AsTeI (space group R3m) was studied in HSE06+D3, where its theoretical VBM–CBM gap equals 1.34 eV. ZnGaAlGeN4 (space group I-4) was studied in DFT-HSE06, where its theoretical VBM–CBM gap equals 3.55 eV. Within DFT-HSE06, Ag3 S2 Se2 Ta1 (space group Pmn21) is found to have a theoretical VBM–CBM gap of 2.14 eV. Within DD-r²SCANH with spin-orbit coupling, Bi1 O4 Sc1 (space group P2/c) is found to have a theoretical VBM–CBM gap of 3.14 eV. Within DFT-r2SCAN, SrHfS2 (space group P63/mmc) is found to have a theoretical VBM–CBM gap of 0.00 eV. B4 Ba1 Be4 O21 Si4 Sr2 (space group Pmn21) was studied in DFT-HSE06, where its theoretical VBM–CBM gap equals 8.02 eV. Within G0W0 with spin-orbit coupling, Ba1 Ge2 Te5 (space group R32) is found to have a theoretical VBM–CBM gap of 1.36 eV. Mg3 S4 V1 (space group I4/mmm) was studied in r²SCAN+rVV10, where its theoretical VBM–CBM gap equals 1.73 eV. Within DFT-HSE06, tungsten dioxide (space group I4/m) (without spin polarization) is found to have a theoretical VBM–CBM gap of 1.45 eV. Within DFT-HSE06, As4 Cs2 Sb3 Tl1 (space group P212121) is found to have a theoretical VBM–CBM gap of 1.17 eV. As2 Hg1 (space group P-3m1) was studied in DFT-HSE06, where its theoretical VBM–CBM gap equals 0.98 eV. erbium oxysulfide (space group P-3m1) was studied in DFT-HSE06 (remark: 4f levels left out), where its theoretical VBM–CBM gap equals 4.15 eV. N1 Sc2 Sn1 (space group P-3m1) was studied in DFT-r2SCAN, where its theoretical VBM–CBM gap equals 0.00 eV. K3GaAl8 (space group I-4m2) was studied in DFT-r2SCAN, where its theoretical VBM–CBM gap equals 0.00 eV. Within r²SCAN+U, Bi1 Mn1 O4 Pb1 (space group P-421c) is found to have a theoretical VBM–CBM gap of 1.30 eV. Within DFT-HSE06, Ca2 F2 O2 (space group C2/m) is found to have a theoretical VBM–CBM gap of 4.25 eV. Bi1 S3 Sb1 (space group C2/m) was studied in DFT-r2SCAN, where its theoretical VBM–CBM gap equals 1.51 eV. Within HSE06+D3, ordered Hg0.2Zn0.8Te (space group R3m) is found to have a theoretical VBM–CBM gap of 1.46 eV. In the lab, CdTe (phase not stated) shows a band gap of 1.55 eV (77 K, Γ6-Γ8 separation). cinnabar cadmium telluride was studied in G0W0 with spin-orbit coupling, where its theoretical VBM–CBM gap equals 1.09 eV. Experiment gives ZnCN2 (I-42d) a band gap of 4.32 eV (indirect gap). Within DD-r²SCANH with spin-orbit coupling, zinc cyanamide (space group I-42d) is found to have a theoretical VBM–CBM gap of 6.10 eV. Within DFT-r2SCAN, C1 Hf2 Po1 (space group P63/mmc) is found to have a theoretical VBM–CBM gap of 0.00 eV. tetragonal zirconium oxysulfide (space group P4/nmm) was studied in DFT-r2SCAN, where its theoretical VBM–CBM gap equals 1.19 eV. In1 K3 Sn1 (space group Cmc21) was studied in DFT-HSE06, where its theoretical VBM–CBM gap equals 0.00 eV. ordered Cd0.5Zn0.5Sb (space group Pca21) was studied in DFT-HSE06, where its theoretical VBM–CBM gap equals 0.61 eV. Within r²SCAN+rVV10, Au1 Ga2 Li1 Te4 (space group I-42m) is found to have a theoretical VBM–CBM gap of 0.52 eV. Within DFT-HSE06, Cu2 Nb2 O12 Ti3 (space group C2) is found to have a theoretical VBM–CBM gap of 2.50 eV. Within DFT-HSE06, Hf2 O6 Te1 (space group P-31m) is found to have a theoretical VBM–CBM gap of 2.47 eV. Within DFT-HSE06, Zn2MnS3 (space group Imm2) is found to have a theoretical VBM–CBM gap of 3.43 eV. Within DFT-r2SCAN, Ba2WO4 (space group I4/mmm) is found to have a theoretical VBM–CBM gap of 0.00 eV. Within r²SCAN+rVV10, Si14 Ta3 W4 (space group C222) (without spin polarization) is found to have a theoretical VBM–CBM gap of 0.00 eV. Experiment gives GeS (phase not stated) a band gap of 1.65 eV (indirect, bulk). germanium monosulfide (space group Cmc21) was studied in DD-RSH-CAM with spin-orbit coupling, where its theoretical VBM–CBM gap equals 1.62 eV. Ba2 Hg1 S3 (space group Pnma) was studied in DFT-r2SCAN, where its theoretical VBM–CBM gap equals 1.76 eV.